X2-Sc2SiO5 (C2/c): theory against experiment

Lattice thermal conductivity at 300 K. Calculations give 3.09 W/(m K) with Boltzmann equation in the hybrid HSE06, by the Boltzmann equation in HSE06, 3.57 W/(m K) with Boltzmann equation in r2SCAN, 3.6 W/(m K) with r²SCAN and 3.09 W/(m K) with Boltzmann equation in the hybrid HSE06. In the lab it is 7.5 W/(m K) (thermal conductivity, monoclinic C2/c, single crystal, 303 K, undoped) and 2.41 W/(m K) (thermal conductivity, polycrystal, 295 K, hot disk).

Density. Calculations give 3.5 g/cm³ with HSE06, 3.5 g/cm³ with PBE0, 3.51 g/cm³ with r²SCAN, 3.53 g/cm³ with r2SCANh, 3.54 g/cm³ with r2SCAN+rVV10 and 3.55 g/cm³ with r2SCAN0. In the lab it is 3.49 g/cm³.

Thermal expansion at 300 K. Calculations give 5.2 10⁻⁶/K with r²SCAN and 5.1 10⁻⁶/K with r2SCAN, quasi-harmonic to first order. In the lab it is 6.65 10⁻⁶/K (ceramic, 298 to 1723 K).